First-principles data

ordered CaAl1.5Ga2.5 (Pm) by HSE12+SOC -> DOS within ~0.2 eV of E_F 0.131 states/eV per atom
ZnPt2Ge2 (P-3m1) by HSE -> lowest zone-center optical phonon frequency (negative if imaginary) 62.81 cm-1
AlLi2BSe4 (I-4) by GGA-PBEsol -> effective mass of electrons 0.42 m_0
CaSr5O6 (C2/m), under biaxial strain of -3% in the (010) plane by MACE-MPA-0 (machine-learned potential) -> E(ε) − E(0) 18.81 meV atom⁻¹, avg. in-plane stress (+ = tension) -6.199 GPa
kesterite Cu2ZnSnSe4 (I-4), +3% shear strain between [100] and [001] by HSEsol -> theoretical band gap 0.6 eV; vs measured: unstrained Cu2ZnSnSe4 (I-4): band gap = 1.0 eV
Ga2SrP2 (P63/mmc) by GGA-PBEsol -> elastic stiffness constant C44 46.65 GPa, Poisson's ratio (Hill) 0.215, aggregate compressional wave velocity V_P 5.402 km s⁻¹, transverse sound velocity v_t of the polycrystalline aggregate 3.255 km s⁻¹, Debye temperature from elastic wave velocities 383.0 K
Cs2AgRhCl6 (Fm-3m) by PET-OMAD-S (machine-learned potential) -> polycrystalline shear modulus in the Voigt-Reuss-Hill approximation 13.48 GPa, Hill Young's modulus E_H 36.00 GPa, elastic stiffness constant C11 54.39 GPa, elastic stiffness constant C12 27.46 GPa, elastic stiffness constant C44 13.49 GPa, Poisson's ratio (Hill) 0.335
AuZn5 (P4/mmm) by PET-MAD-S 1.6 (machine-learned potential) -> mean atomic volume 15 Å³/atom
As2O3 (R3m), -2% strain applied along the [1-100] axis by PET-OMat-S+D3(BJ) (machine-learned potential) (remark: doubtful: it relaxed to a cell whose proportions differ from the given one's by over 8%) -> mean atomic volume 18 Å³/atom; vs measured: unstrained As2O3 (P21/c): volume = 15.74 Å³/atom (diffraction)
Ir3Co4Ru (Cm) by GGA-PBEsol -> avg. NN distance at the Ir site (12 neighbors) 2.579 angstrom
CuAu-ordered CuInS2 (P-4m2), -1.6% biaxial strain in the (001) plane by PBE0 -> theoretical band gap 1.3 eV; vs measured: unstrained CuInS2 (phase not stated): band gap = 1.45 eV (photocathode material)
Cr3W3C2N4 (P3m1) by r²SCAN -> E_form -0.1 eV atom⁻¹
NbAs6O12 (R-3) by GGA-PBEsol -> mean atomic volume 14 Å³/atom
CdAg3 (P63/mmc), +1.5% biaxial strain in the (0001) plane by CHGNet 0.3.0 (machine-learned potential) -> E(ε) − E(0) 1.847 meV atom⁻¹, avg. in-plane stress (+ = tension) 1.030 GPa
Ti3S5Te (P31m) by LAK (remark: doubtful: so small a gap may close between the k-points) -> theoretical band gap 0.0 eV
ordered Sn0.2Ge0.8Te (Cm), +1% strain applied along the [100] axis by mBJ -> theoretical band gap 0.4 eV
C12H16Cl2AuN4O2 (P-1), under biaxial strain of +1.6% in the (001) plane by rVV10 -> mean atomic volume 10 Å³/atom
C14H12F12I2N2 (P-1), at 2 GPa by r²SCAN -> theoretical E_g (direct) 4.124 eV
GaFe2Si (P4/mmm) by WC (remark: doubtful: it includes the strain energy of another functional's geometry) -> E_form -0.4 eV atom⁻¹
AuPt5 (P-62m), at the lattice parameters of Pt5Cu by MN12-L -> DOS within ~0.2 eV of E_F 1.477 states/eV per atom
MoZr4N4 (I4/m), under biaxial strain of -0.75% in the (001) plane by r²SCAN -> mean atomic volume 13 Å³/atom
Ni6PdCo2Fe3 (Pm) by GGA-PBEsol -> net magnetization 1.3 Bohr magnetons per atom
L12 Fe3Ga (Pm-3m), +1.5% uniaxial strain along [111] by LDA (VWN) -> net magnetization 1.7 Bohr magnetons per atom
ordered CuGaSe0.5Te1.5 (Fmm2) by GGA-PBEsol (remark: doubtful: it relaxed to a cell whose proportions differ from the given one's by over 8%) -> mean atomic volume 25 Å³/atom